| formula | symmetry | functional | remark | result | experimental value |
|---|---|---|---|---|---|
| CuAu2Sn4 | C2/m | r2SCAN meta-GGA | - | single-crystal elastic constant C11 121 GPa; single-crystal elastic constant C12 58.7 GPa; single-crystal elastic constant C13 38.0 GPa; single-crystal elastic constant C22 103 GPa; single-crystal elastic constant C23 51.4 GPa; single-crystal elastic constant C33 147 GPa | - |
| K2BeSnS4 | I-4 | r2SCAN+rVV10 shifted to the HSE06 gap | - | no(589 nm) 2.31; index of refraction for c-polarized light (589 nm) 2.17 | - |
| Li3TbEr2Se6 | C2/m | r2SCAN meta-GGA | 4f levels left out | E_hull 0.0 meV atom⁻¹; ρ 5.98 g cm⁻³ | - |
| C7H6CuIN4 | C2 | r2SCAN+rVV10 | - | B0 17 GPa | - |
| Na3UGe2Te6 | C2/m | r2SCAN+rVV10 | - | conduction-band effective mass 6.10 m_e | - |
| BaSr3Bi2O | I4mm | r2SCAN+rVV10 shifted to the HSE06 gap | - | no(589 nm) 3.50; index of refraction for c-polarized light (589 nm) 3.46 | - |
| CaFe2Al9 | P6/mmm | r2SCAN meta-GGA | - | ε2^inter(3 eV) 22; ε2^inter(5 eV) 7.2 | - |
| Nb6CrRu | I4/mmm | r2SCAN meta-GGA | - | ρλ figure of merit along the worst transport axis 14.5 ×10⁻¹⁶ Ω m² | - |
| Mg4ReN5 | I4 | r2SCAN shifted to the HSE06 gap | - | no(589 nm) 3.72; index of refraction for c-polarized light (589 nm) 2.82 | - |
| NaCl-type CsF | - | HSE06 hybrid DFT | - | theoretical band gap 7.26 eV | band gap 9.9 eV |
| NiSb2F8 | C2/c | HSE06 hybrid DFT | - | largest unsigned sphere-projected magnetic moment among nickel sites 1.76 μB | - |
| ScCu2Au | Pmmn | r2SCAN meta-GGA | - | ε2^inter(3 eV) 13; ε2^inter(5 eV) 11 | - |
| Na7O2At3 | I4/mmm | r2SCAN meta-GGA | - | ΔEf -1.33 eV/atom | - |
| Ba2LaRuO6 | C2/m | r2SCAN meta-GGA | - | m*h,b 1.8 m_e; m*h,∥c 2.2 m_e; hole effective mass perpendicular to the bc plane 38 m_e | - |
| La2HfPt4Si3 | P-4m2 | r2SCAN meta-GGA | - | orbital-resolved DOS at EF for La 5d (eV⁻¹ per La atom) 0.73; orbital-resolved DOS at EF for La 4f (eV⁻¹ per La atom) 0.11; orbital-resolved DOS at EF for Hf 5d (eV⁻¹ per Hf atom) 1.05; orbital-resolved DOS at EF for Pt 5d (eV⁻¹ per Pt atom) 0.26; orbital-resolved DOS at EF for Si 3p (eV⁻¹ per Si atom) 0.33 | - |
| Rb2AgNbS4 | Fddd | r2SCAN+rVV10 | - | B0 20 GPa | - |